Calculations on zircon-type O4PSc (+1% biaxial strain parallel to (001)) with HSE06 yield a theoretical electronic band gap of 6.68 eV. In experiments on unstrained O4PSc (I41/amd), the band gap is 7.2 eV.
With PBE, we obtain for Se3SiZn in #161 a compression modulus of 61 GPa.
With CHGNet 0.3.0 (machine-learned potential), we obtain for AuPt in #123 a C44 of 33.30 GPa, a polycrystalline Poisson's ratio ν (Hill average) of 0.439, an isotropic aggregate VP of 3.550 km/s, a polycrystalline transverse sound velocity of 1.175 km/s and a ΘD (elastic) of 155.0 K.
Calculations on wurtzite GaAs in P63mc (+1.5% biaxial strain in the (0001) plane, other dimensions held) with GFN1-xTB (tight binding) yield a frequency of the lowest Γ-point optical mode (negative values denote imaginary frequencies) of 48.63 cm^-1.
Calculations on CoNiRuSi6 in #156 with r²SCAN (remark: doubtful: it includes the strain energy of another functional's geometry) yield an enthalpy of formation of -0.35 eV atom⁻¹.
With PET-OMat-S+D3(BJ) (machine-learned potential), we obtain for Cl3Y2 in #12 (+1.2% biaxial strain parallel to (001)) an energy difference ΔE with respect to the unstrained lattice of 1.235 meV atom⁻¹ and a mean biaxial stress (tension positive) of 0.649 GPa.
With PET-OMat-S (machine-learned potential), we obtain for AlCo2Nb in #123 a cell volume per atom of 12.9 Å^3/atom.
Calculations on wurtzite-derived N2SiZn with PBEsol yield an average electron effective mass of 0.33 m_e.
Calculations on Th2BiN2 in I4/mmm (at 4 GPa) with optB86b-vdW yield a density of states within about 0.2 eV of the Fermi energy of 0.198 states/eV per atom.
With PBEsol, we obtain for Ga3Hf3Ti2 in #193 (+1.6% (0001) biaxial strain, out-of-plane dimension fixed) an avg. NN distance rNN of 2.742 Å, a shortest Hf–neighbor distance in the first coordination shell of 2.758 Å and a distance from hafnium to the furthest atom in its first coordination sphere of 3.345 Å.
Calculations on HfO8Ti2Zr in #82 with LDA yield a theoretical electronic band gap of 3.02 eV.
Calculations on CHfNZr in #10 (-1.5% axial strain along [001] at fixed cross-section) with optB86b-vdW yield a density of states within about 0.2 eV of the Fermi energy of 0.252 states/eV per atom, an energy difference ΔE with respect to the unstrained lattice of 4.720 meV atom⁻¹ and a uniaxial normal stress (compression negative) of -7.785 GPa.
Calculations on rutile-type O2Si with LDA yield a theoretical electronic band gap of 5.10 eV. In the lab, it shows an optical gap of 8.75 eV (single crystal, 290 K, optical absorption threshold).
With PBEsol, we obtain for Cd2S3SeZn2 in #156 (+1.5% biaxial strain parallel to (0001)) a cell volume per atom of 23.2 Å^3/atom.
Calculations on fcc Pd with r²SCAN yield a cell volume per atom of 14.9 Å^3/atom. As measured, Pd (Fm-3m) has a volume of 14.71 Å³/atom (diffraction).
With PBEsol, we obtain for EuGe2-type CaSi2 (-1.5% biaxial strain parallel to (11-20)) (remark: without LO-TO splitting) a highest phonon wavenumber at q = 0 (without LO–TO splitting) of 450 cm^-1. Measurements on unstrained CaSi2 (layered Zintl phase, R-3m) find a highest zone-centre phonon of 415 cm⁻¹ (powder, Raman spectroscopy).
Calculations on AlCuLa4O8 in #12 (-2.4% biaxial strain parallel to (010)) with PBEsol yield a length of lattice vector a of 12.19 Å, a b-axis lattice constant of 5.467 Å, a cell length c of 5.468 Å, a ρ_calc of 7.057 g/cm³, an avg. NN distance rNN of 2.066 Å and a shortest Al–neighbor distance in the first coordination shell of 1.826 Å.
With PBE, we obtain for niningerite (MgS) an orientationally averaged electronic relative permittivity εr,∞ of 5.375. Experiment gives it an electronic permittivity of 5.11 (rock-salt).
With r²SCAN, we obtain for delta′-Ti2N in I41/amd (+1.5% biaxial strain in the (001) plane) a density of states within about 0.2 eV of the Fermi energy of 0.466 states/eV per atom.
Calculations on CdS4Zn3 in #156 (-0.75% biaxial strain parallel to (10-10)) with Stillinger-Weber (force field) yield an energy difference ΔE with respect to the unstrained lattice of 1.015 meV atom⁻¹ and a mean biaxial stress (tension positive) of -1.038 GPa.
With PBE, we obtain for C2SiTi in #156 (remark: doubtful) an average electron effective mass of 0.81 m_e.
With PBEsol, we obtain for HfW3Mo2N6 in P-3m1 (at 4 GPa) a density of states within about 0.4 eV of the Fermi energy of 0.386 states/eV per atom.
Calculations on MnTe in #194 with r²SCAN yield a magnetization M of 1.62 μB/atom.
With r²SCAN, we obtain for La2TiFeO6 in Amm2 an enthalpy of formation of -3.03 eV atom⁻¹.
Calculations on hexagonal close-packed Cd (-1% biaxial strain parallel to (0001)) with PBE (remark: without LO-TO splitting) yield a highest phonon wavenumber at q = 0 (without LO–TO splitting) of 94 cm^-1.
Calculations on B1 LaSe with PBE yield a C44 of 16.09 GPa, a polycrystalline Poisson's ratio ν (Hill average) of 0.302, an isotropic aggregate VP of 4.184 km/s, a polycrystalline transverse sound velocity of 2.230 km/s and a ΘD (elastic) of 242.9 K. In experiments on it, the Debye temperature is 231 K (calorimetric, low-temperature specific heat).
Calculations on Li3MoI6 in Fm-3m (at 15 GPa) with LDA yield a density of states within about 0.2 eV of the Fermi energy of 0.516 states/eV per atom.
With PBE, we obtain for AlGaN2 in #156 (+2% biaxial strain parallel to (0001)) a (0001) out-of-plane strain of -0.995 %.
Calculations on sinoite (N2OSi2) (uniaxial [100] strain of -2%) with PET-MAD-S 1.6+D3(BJ) (machine-learned potential) yield a cell volume per atom of 11.6 Å^3/atom. In the lab, unstrained N2OSi2 (Cmc21) shows a volume of 11.70 Å³/atom (diffraction).
With HSE06@PBE, we obtain for CdMgS3Zn in #156 a theoretical min. direct gap of 2.780 eV.
Calculations on GaN2Sc in #166 with RPBE yield a theoretical min. direct gap of 1.353 eV.
Calculations on CdSe in #216 (same cell size and shape as CdS) with PBEsol (remark: doubtful) yield an orientationally averaged electronic relative permittivity εr,∞ of 7.915 and a directionally averaged long-wavelength refractive index of 2.813. In the lab, unstrained CdSe (P63mc) shows a refractive index of 2.56 (low-intensity index). In the lab, unstrained CdSe (wurtzite, P63mc) shows an electronic permittivity of 5.98 (directional average).